Calculated properties

LuYAl2O6 in P4/mmm (at 3 GPa) was studied in PBEsol, where its ΔV/V equals -1.331 %.
wurtzite zinc oxide in P6$_{3}$mc, No. 186 (uniaxially strained by +2% along [11-20]) was studied in GLLB-SC, where its calculated band gap equals 2.2 eV. In experiments on unstrained ZnO (P63mc), the band gap is 3.37 eV (powder, 10 K, photoluminescence).
Within PBEsol, rock-salt RbF in Fm-3m is found to have a V/N of 22 Å³ per atom. Measurements on it find a volume of 22.43 Å³/atom (diffraction).
rhombohedral ordered In$_{0.5}$Ga$_{0.25}$Al$_{0.25}$As in R3m, No. 160 was studied in GFN1-xTB (tight binding), where its V/N equals 25 Å³ per atom.